When tetragonal PbCdS₂ (space group P4/mmm, no. 123) (at 2 gigapascals) is calculated with PET-MAD-S 1.6 (machine-learned potential) (remark: without LO-TO splitting), the highest phonon wavenumber at q = 0 (without LO–TO splitting) is 178 1/cm. When rhombohedral ordered Cd₀.₅Zn₀.₅Te (space group R3m, no. 160) (ε_biax = +1% in the (0001) plane) is calculated with PET-OMat-S (machine-learned potential) (remark: without LO-TO splitting), the highest phonon wavenumber at q = 0 (without LO–TO splitting) is 162 1/cm. We ran MACE-MPA-0 (machine-learned potential) on tetragonal Al₂NiCo (space group P4/mmm, no. 123) (remark: without LO-TO splitting) and found that its highest phonon wavenumber at q = 0 (without LO–TO splitting) is 368 1/cm. We ran EAM (force field) on rhombohedral Ni₂AuFe (space group R3̄m, no. 166) (remark: without LO-TO splitting) and found that its highest phonon wavenumber at q = 0 (without LO–TO splitting) is 268 1/cm. When hexagonal AlBNP (space group P6̄m2, no. 187) (+3% shear deformation between [11̄00] and [112̄0]) is calculated with PET-MAD-S 1.6+D3(BJ) (machine-learned potential) (remark: without LO-TO splitting), the highest phonon wavenumber at q = 0 (without LO–TO splitting) is 1052 1/cm. We ran MACE-MPA-0 (machine-learned potential) on monoclinic Nb₄Ta₃P₇ (space group C2/m, no. 12) (remark: without LO-TO splitting) and found that its highest phonon wavenumber at q = 0 (without LO–TO splitting) is 394 1/cm. We ran PBEsol on YbH2 (space group Pnma) (remark: without LO-TO splitting) and found that its highest phonon wavenumber at q = 0 (without LO–TO splitting) is 1233 1/cm. When orthorhombic SnNiCuAg (space group Pmm2, no. 25) is calculated with PET-OMat-S (machine-learned potential) (remark: doubtful: it relaxed to a cell whose proportions differ from the given one's by over 8%; without LO-TO splitting), the highest phonon wavenumber at q = 0 (without LO–TO splitting) is 213 1/cm. We ran r2SCAN on L12 Cu3Ag (space group Pm-3m) (-2% biaxial strain in the (001) plane) (remark: without LO-TO splitting) and found that its highest phonon wavenumber at q = 0 (without LO–TO splitting) is 237 1/cm. In the lab, AlN (F-43m) shows a highest zone-centre phonon of 646 cm⁻¹ (film, infrared spectroscopic ellipsometry). When wurtzite AlN (space group P63mc) (-2.4% biaxial strain in the (0001) plane, other dimensions held) is calculated with SevenNet-l3i5 (machine-learned potential) (remark: without LO-TO splitting), the highest phonon wavenumber at q = 0 (without LO–TO splitting) is 761 1/cm. When ZrTiN2 (space group P-6m2) (-0.75% biaxial strain in the (0001) plane) is calculated with PET-OMAD-S (machine-learned potential) (remark: without LO-TO splitting), the highest phonon wavenumber at q = 0 (without LO–TO splitting) is 676 1/cm. When tetragonal Na₂KPS₄ (space group I4̄2m, no. 121) is calculated with PBEsol (remark: without LO-TO splitting), the highest phonon wavenumber at q = 0 (without LO–TO splitting) is 531 1/cm. When orthorhombic B₂Al₂N₃P (space group Pmm2, no. 25) is calculated with PET-OMAD-S (machine-learned potential) (remark: without LO-TO splitting), the highest phonon wavenumber at q = 0 (without LO–TO splitting) is 944 1/cm. We ran PET-OMAD-S (machine-learned potential) on rhombohedral ordered Ga₀.₅Al₀.₅Sb (space group R3m, no. 160) (under biaxial strain of +2.4% in the (0001) plane, other dimensions fixed) (remark: without LO-TO splitting) and found that its highest phonon wavenumber at q = 0 (without LO–TO splitting) is 306 1/cm. When Ba2FeNbO6 (space group P4/mmm) is calculated with PBEsol (remark: not the ground state; without LO-TO splitting), the highest phonon wavenumber at q = 0 (without LO–TO splitting) is 601 1/cm. When tetragonal ordered Sn₀.₂₅Si₀.₂₅Ge₀.₅ (space group P4̄m2, no. 115) (-3% axial strain along [100] at fixed cross-section) is calculated with PET-MAD-S 1.6 (machine-learned potential) (remark: without LO-TO splitting), the highest phonon wavenumber at q = 0 (without LO–TO splitting) is 387 1/cm. We ran MACE-MPA-0 (machine-learned potential) on trigonal AlRhIr (space group P3m1, no. 156) (remark: without LO-TO splitting) and found that its highest phonon wavenumber at q = 0 (without LO–TO splitting) is 319 1/cm. Experiment gives H2NiO2 (P-3m1) a highest zone-centre phonon of 3636 cm⁻¹ (beta, brucite type, powder, 300 K, FTIR transmission). When β-H₂NiO₂ is calculated with rev-vdW-DF2 (remark: without LO-TO splitting), the highest phonon wavenumber at q = 0 (without LO–TO splitting) is 3596 1/cm. We ran PBE on SrAg2ZrSe4 (space group Cmm2) (on the lattice of SrAg2ZrTe4) (remark: without LO-TO splitting) and found that its highest phonon wavenumber at q = 0 (without LO–TO splitting) is 243 1/cm. When cubic Co₄WNb (space group F4̄3m, no. 216) is calculated with SevenNet-0 (machine-learned potential) (remark: without LO-TO splitting), the highest phonon wavenumber at q = 0 (without LO–TO splitting) is 360 1/cm. As measured, unstrained TiSrO3 (cubic perovskite, Pm-3m) has a highest zone-centre phonon of 546 cm⁻¹ (earlier experimental reports). When cubic TiSrO₃ (ε_biax = +2.4% in the (001) plane) is calculated with PBE (remark: without LO-TO splitting), the highest phonon wavenumber at q = 0 (without LO–TO splitting) is 507 1/cm. When unstrained CuInO2 (3-layer polytype, R-3m) is measured, the highest zone-centre phonon is 678 cm⁻¹ (powder, Raman). We ran r²SCAN+rVV10 on 2H-CuInO2 (space group P63/mmc) (-3.6% biaxial strain in the (0001) plane, other dimensions held) (remark: without LO-TO splitting) and found that its highest phonon wavenumber at q = 0 (without LO–TO splitting) is 794 1/cm. When rhombohedral ordered Mg₀.₅Zn₀.₅O (space group R3̄m, no. 166) (uniaxial strain ∥ [0001]: -0.75%) is calculated with PBEsol (remark: without LO-TO splitting), the highest phonon wavenumber at q = 0 (without LO–TO splitting) is 537 1/cm. When monoclinic ordered AlP₀.₂₅As₀.₂₅Sb₀.₅ (space group Cm, no. 8) (ε_biax = -1% in the (100) plane) is calculated with PBEsol (remark: without LO-TO splitting), the highest phonon wavenumber at q = 0 (without LO–TO splitting) is 411 1/cm. We ran MACE-MPA-0 (machine-learned potential) on tetragonal ordered Hf₀.₄Zr₀.₆S₂ (space group I4/mmm, no. 139) (remark: without LO-TO splitting) and found that its highest phonon wavenumber at q = 0 (without LO–TO splitting) is 289 1/cm. Experimentally, NiSi (Pnma) has a highest zone-centre phonon of 398 cm⁻¹ (film, Raman scattering at room temperature). We ran PET-OMat-S (machine-learned potential) on orthorhombic NiSi (space group Pmmn, no. 59) (under biaxial strain of +1.5% in the (001) plane, other dimensions fixed) (remark: without LO-TO splitting) and found that its highest phonon wavenumber at q = 0 (without LO–TO splitting) is 400 1/cm. We ran PBE on InHF2 (space group P4/mmm) (+3% biaxial strain in the (001) plane, other dimensions held) (remark: without LO-TO splitting) and found that its highest phonon wavenumber at q = 0 (without LO–TO splitting) is 1695 1/cm. When monoclinic Li₄Sb₃Br₃ (space group Cm, no. 8) is calculated with PET-OMAD-S (machine-learned potential) (remark: without LO-TO splitting), the highest phonon wavenumber at q = 0 (without LO–TO splitting) is 417 1/cm. We ran SevenNet-l3i5 (machine-learned potential) on YInAl2N4 (space group P2/m) (remark: without LO-TO splitting) and found that its highest phonon wavenumber at q = 0 (without LO–TO splitting) is 672 1/cm. We ran Stillinger-Weber (force field) on rhombohedral ordered ZnSe₀.₅Te₀.₅ (space group R3m, no. 160) (ε_biax = +1.5% in the (0001) plane) (remark: without LO-TO splitting) and found that its highest phonon wavenumber at q = 0 (without LO–TO splitting) is 308 1/cm. When monoclinic TiSiN₂O (space group Cm, no. 8) is calculated with MACE-MPA-0 (machine-learned potential) (remark: without LO-TO splitting), the highest phonon wavenumber at q = 0 (without LO–TO splitting) is 915 1/cm. When monoclinic Ni₃Mg₄ (space group C2/m, no. 12) is calculated with MACE-MPA-0 (machine-learned potential) (remark: without LO-TO splitting), the highest phonon wavenumber at q = 0 (without LO–TO splitting) is 301 1/cm.